DFT results

Iridium-193 Mössbauer spectra of MoIr₃Al₂ (#123) was studied in r2SCAN, where its average isomer shift relative to Ir metal equals 0.16 mm/s.
PtGa2Br8 (C2/m) was studied in r2SCAN, where its r2SCAN E_g w/o SOC equals 2.18 eV.
Within r²SCAN+rVV10, Rb₂NaBAs₂ (#12) is found to have a d_NN(B–As) of 1.87 angstrom, a d_NN(Na–As) of 2.96 angstrom and a d_NN(Rb–B) of 3.28 angstrom.
Within r2SCAN, Ba₂BiCu₄O₈ (#65) is found to have a volume per atom of 13.8 Å^3/atom.
C₄H₁₂N₂NiO₆S₂ (#14) was studied in r²SCAN+rVV10, where its elastic constant C44 equals 15.9 GPa, its elastic constant C55 equals 20.3 GPa, its elastic constant C66 equals 17.5 GPa, its elastic constant C15 equals 4.4 GPa, its elastic constant C25 equals 4.7 GPa and its elastic constant C35 equals 6.6 GPa.
Within r2SCAN, MgHfZn6 (Amm2) is found to have an elastic constant C44 of 22.5 GPa, an elastic constant C55 of 55.1 GPa and an elastic constant C66 of 63.2 GPa.
ZrRuIn₅ (#123) was studied in r2SCAN, where its d_NN(Ru–In) equals 2.71 angstrom, its shortest In–In bond length equals 2.99 angstrom and its d_NN(Zr–In) equals 3.15 angstrom.
K₆SnBr₈ (#148) was studied in HSE06, where its calculated band gap equals 4.25 eV.
Within r2SCAN, Sm-type Y is found to have a CIE L* of 78, an a* of -1, a b* of 1 and a CIELAB chroma C* of 1.
La8Ga2Sb (C2/m) was studied in r2SCAN, where its calculated band gap equals 0.00 eV.
Within r2SCAN, K2Cu3PdF12 (C2) is found to have an average electron effective mass of 8.80 mₑ.
YNbPd2Sn2 (Pmn21) was studied in r2SCAN, where its 5s-projected electron count per Sn site in the occupied bands equals 1.3, its centroid of the occupied Sn 5s PDOS (E_VBM = 0) equals -7.53 eV, its 5p-projected electron count per Sn site in the occupied bands equals 3.0 and its centroid of the occupied Sn 5p PDOS (E_VBM = 0) equals -2.38 eV.
Within r2SCAN, Ba₂Sr₃Ca₆ (#71) is found to have an intraband plasma frequency of 1.63 eV, a Fermi velocity v_F (rms) of 2.36 ×10⁵ m/s, a ρ·λ of 49.4 ×10⁻¹⁶ Ω m², a plasma frequency along the direction where it is lowest of 1.28 eV, a maximum plasma frequency of 1.91 eV and a resistivity–mean free path product along the best axis of 41.8 ×10⁻¹⁶ Ω m².
Within r²SCAN+rVV10, C₁₆H₈F₄I₂N₂S (#15) is found to have a zz component of the N electric-field-gradient tensor in its principal axis system of -8.44 ×10²¹ V/m², an asymmetry parameter of the electric field gradient at N of 0.25, a N quadrupolar coupling constant C_Q (absolute value) of 4.17 MHz, a position of the highest-frequency peak in the nitrogen NQR spectrum of 3.39 MHz, a zz component of the S electric-field-gradient tensor in its principal axis system of -22.0 ×10²¹ V/m² and an asymmetry parameter of the electric field gradient at S of 0.85.
Na₂Ca₃Si₃O₁₀ (#15) was studied in r2SCAN, where its effective mass m_n* for electrons 14° away from the a axis equals 0.47 mₑ, its electron effective mass at 14° from the normal to the ab plane equals 0.50 mₑ and its m_e*[010] equals 0.53 mₑ.
LaPd3Ga4 (P4/mmm) was studied in r2SCAN, where its N_5d(E_F) of La in states/(eV·La atom) equals 0.82, its N_4f(E_F) of La in states/(eV·La atom) equals 0.10, its N_4d(E_F) of Pd in states/(eV·Pd atom) equals 0.22, its N_4s(E_F) of Ga in states/(eV·Ga atom) equals 0.062 and its N_4p(E_F) of Ga in states/(eV·Ga atom) equals 0.42.
SrLaInO₄ (#29) was studied in r2SCAN, where its E_above_hull equals 35 meV per atom, its cohesive energy per atom equals 5.61 eV/atom and its mass density equals 6.15 g/cm3.
Within r2SCAN, Ba₅Pd₂ (#15) is found to have a 5p-projected electron count per Ba site in the occupied bands of 6.0, a Ba 5p-band center vs. E_F (occupied states) of -14.45 eV, a 4d-projected electron count per Pd site in the occupied bands of 9.7 and a Pd 4d-band center vs. E_F (occupied states) of -2.77 eV.
Within r²SCAN+U shifted to the HSE06 gap, NiSeO₂ (#1) is found to have a direct-transition absorption onset at α = 1 × 10⁴ cm⁻¹ of 2.82 eV, a calculated absorption threshold measured from the band-gap energy of 0.05 eV, a direct-transition absorption onset at α = 10 × 10⁴ cm⁻¹ of 3.14 eV, a direct absorption coefficient at 589 nm of 0.00 per μm and an ideal solar cell efficiency for a 0.5 μm thick absorber with direct absorption only of 6.7 %.
orthorhombic Ag₂CrO₄ was studied in HSE06, where its calculated band gap equals 2.48 eV. When Ag2CrO4 (Pnma) is measured, the band gap is 1.74 eV (orthorhombic, powder, UV-vis diffuse reflectance).
PrDyCrN₄ (#11) was studied in r2SCAN (remark: 4f levels left out), where its E_above_hull equals 34 meV per atom and its mass density equals 6.91 g/cm3.
Within r2SCAN, V₃Ge (#123) is found to have a worst-axis resistivity scaling figure of merit ρ_0 × λ of 12.6 ×10⁻¹⁶ Ω m².
Rb₂MgO₂ (#72) was studied in r²SCAN shifted to the HSE06 gap, where its refractive index n along [100] at λ = 589 nm equals 1.73, its RI at 589 nm (along b) equals 1.71 and its index of refraction along c at a wavelength of 589 nm equals 1.72.
Within r²SCAN+rVV10, Tl₂TcOF₅ (#42) is found to have a total magnetic moment per atom of 0.22 Bohr magnetons per atom.
CuAl₂Cl₈ (#14) was studied in r²SCAN+U+rVV10, where its zz component of the Cu electric-field-gradient tensor in its principal axis system equals -15.9 ×10²¹ V/m², its asymmetry parameter of the electric field gradient at Cu equals 0.00, its Cu quadrupolar coupling constant C_Q (absolute value) equals 84.4 MHz, its position of the highest-frequency peak in the copper NQR spectrum equals 42.2 MHz, its zz component of the Al electric-field-gradient tensor in its principal axis system equals 2.43 ×10²¹ V/m² and its asymmetry parameter of the electric field gradient at Al equals 0.89.
Within r²SCAN+rVV10, In₃Ga₂Bi₄ (#12) is found to have a d_NN(Ga–Bi) of 2.87 angstrom, a d_NN(In–Bi) of 3.08 angstrom and a d_NN(In–Ga) of 3.16 angstrom.
KCl₂ (#12) was studied in HSE06, where its calculated band gap equals 3.72 eV.
Mg₂CoIrAs₂ (#72) was studied in r2SCAN, where its total magnetic moment per atom equals 0.00 Bohr magnetons per atom.
Ca2In17 (R-3m) was studied in r2SCAN, where its interband contribution to ε_2 at 0.5 eV equals 198, its interband contribution to ε_2 at 0.75 eV equals 121, its interband contribution to ε_2 at 1 eV equals 76, its interband contribution to ε_2 at 1.25 eV equals 53, its interband contribution to ε_2 at 1.5 eV equals 37 and its interband contribution to ε_2 at 2 eV equals 20.
Within HSE06, Li2Tl2IrO6 (C2/m) is found to have a max abs(m) in Ir atomic spheres of 0.55 μB.
CrWF₆ (#148) was studied in r²SCAN+U, where its E_above_hull equals 0.0 meV per atom and its mass density equals 5.62 g/cm3.
ZrCu₂P₂ (#164) was studied in r2SCAN, where its bulk modulus B equals 138 GPa.